Simulation summary

[PET-MAD-S 1.6 (machine-learned potential)] tetragonal Pb2F2ClBr (#99): elastic stiffness constant C44 = 19.37 GPa, Poisson's ratio (Voigt–Reuss–Hill average) = 0.317, polycrystalline longitudinal elastic wave velocity v_l = 3.094 km s⁻¹, shear sound speed (polycrystalline) = 1.601 km s⁻¹, elastic-constant Debye temperature T_D = 191.6 K
[PBE] cubic AuGa2 (#225): elastic stiffness constant C44 = 12.52 GPa, Poisson's ratio (Voigt–Reuss–Hill average) = 0.425, polycrystalline longitudinal elastic wave velocity v_l = 3.023 km s⁻¹, shear sound speed (polycrystalline) = 1.094 km s⁻¹, elastic-constant Debye temperature T_D = 136.1 K [measured: Debye temperature 196 K (fluorite)]
[PBEsol] Pb2TiSnO6 (Fm-3m): elastic stiffness constant C44 = 68.23 GPa
[MACE-MPA-0 (machine-learned potential)] tetragonal ordered Sn0.25Si0.75 (#115), lattice fixed to that of GeSi3: elastic stiffness constant C44 = 24.22 GPa
[MACE-MPA-0 (machine-learned potential)] tetragonal Co3Cu3Sb2 (#115): elastic stiffness constant C44 = 60.28 GPa
[PET-OMAD-S (machine-learned potential)] Hg3SeTe2 (P3m1), on the lattice of Cd3SeTe2: elastic stiffness constant C44 = 9.67 GPa, Poisson's ratio (Voigt–Reuss–Hill average) = 0.386, polycrystalline longitudinal elastic wave velocity v_l = 2.761 km s⁻¹, shear sound speed (polycrystalline) = 1.188 km s⁻¹, elastic-constant Debye temperature T_D = 125.7 K
[SevenNet-0+D3(BJ) (machine-learned potential)] trigonal In2Ga3AlP6 (#156): elastic stiffness constant C44 = 22.68 GPa, Poisson's ratio (Voigt–Reuss–Hill average) = 0.342, calculated Vickers hardness (empirical relation) = 4.004 GPa, polycrystalline longitudinal elastic wave velocity v_l = 5.168 km s⁻¹, shear sound speed (polycrystalline) = 2.535 km s⁻¹, elastic-constant Debye temperature T_D = 303.2 K
[MACE-MPA-0 (machine-learned potential)] GaN: elastic stiffness constant C44 = 83.61 GPa, Poisson's ratio (Voigt–Reuss–Hill average) = 0.230, calculated Vickers hardness (empirical relation) = 15.41 GPa, polycrystalline longitudinal elastic wave velocity v_l = 6.994 km s⁻¹, shear sound speed (polycrystalline) = 4.139 km s⁻¹, elastic-constant Debye temperature T_D = 601.8 K [measured: C44 105 GPa (wurtzite), Poisson's ratio 0.255 (isotropic average of measured elastic constants), Vickers hardness 12 GPa (wurtzite, single crystal, 2 N load, average, as-grown, Vickers indentation), longitudinal speed of sound 7.799 km/s (single crystal, average of measured single-crystal elastic constants), transverse speed of sound 4.444 km/s (single crystal, average of measured single-crystal elastic constants), Debye temperature 636 K (wurtzite, 0 K, from elastic constants, derived from measured elastic constants)]
[EAM (force field)] CoAlNi (P3m1) (remark: doubtful: it relaxed to a cell whose proportions differ from the given one's by over 8%): elastic stiffness constant C44 = 30.61 GPa, highest zone-center phonon frequency of the computed cell = 310.1 1/cm, Poisson's ratio (Voigt–Reuss–Hill average) = 0.316, polycrystalline longitudinal elastic wave velocity v_l = 4.656 km s⁻¹, shear sound speed (polycrystalline) = 2.414 km s⁻¹, elastic-constant Debye temperature T_D = 345.7 K
[SevenNet-l3i5 (machine-learned potential)] wurtzite CdSe (#186): elastic stiffness constant C44 = 11.62 GPa [measured: C44 13.2 GPa]
[SevenNet-l3i5 (machine-learned potential)] trigonal Ti3Mo3C4Si2 (#156): elastic stiffness constant C44 = 78.13 GPa, Poisson's ratio (Voigt–Reuss–Hill average) = 0.338, polycrystalline longitudinal elastic wave velocity v_l = 7.194 km s⁻¹, shear sound speed (polycrystalline) = 3.561 km s⁻¹, elastic-constant Debye temperature T_D = 518.6 K
[MACE-MPA-0 (machine-learned potential)] CuAl4 (R-3m): elastic stiffness constant C44 = 31.61 GPa
[SevenNet-0 (machine-learned potential)] rhombohedral Hf2ZrN2 (#160): elastic stiffness constant C44 = 40.31 GPa, Poisson's ratio (Voigt–Reuss–Hill average) = 0.362, polycrystalline longitudinal elastic wave velocity v_l = 4.721 km s⁻¹, shear sound speed (polycrystalline) = 2.194 km s⁻¹, elastic-constant Debye temperature T_D = 303.7 K
[SevenNet-0 (machine-learned potential)] trigonal ordered Hg0.5Zn0.5S0.75Se0.25 (#156): elastic stiffness constant C44 = 11.26 GPa, Poisson's ratio (Voigt–Reuss–Hill average) = 0.371, polycrystalline longitudinal elastic wave velocity v_l = 3.477 km s⁻¹, shear sound speed (polycrystalline) = 1.576 km s⁻¹, elastic-constant Debye temperature T_D = 182.6 K
[PET-OMAD-S (machine-learned potential)] tetragonal La2AuAgAl6 (#99): elastic stiffness constant C44 = 47.62 GPa
[MACE-MPA-0 (machine-learned potential)] β-Sn3N4: elastic stiffness constant C44 = 27.90 GPa, Poisson's ratio (Voigt–Reuss–Hill average) = 0.370, calculated Vickers hardness (empirical relation) = 5.525 GPa, polycrystalline longitudinal elastic wave velocity v_l = 5.560 km s⁻¹, shear sound speed (polycrystalline) = 2.528 km s⁻¹, elastic-constant Debye temperature T_D = 329.5 K [measured: Sn3N4 (γ, spinel, Fd-3m): Vickers hardness 11 GPa]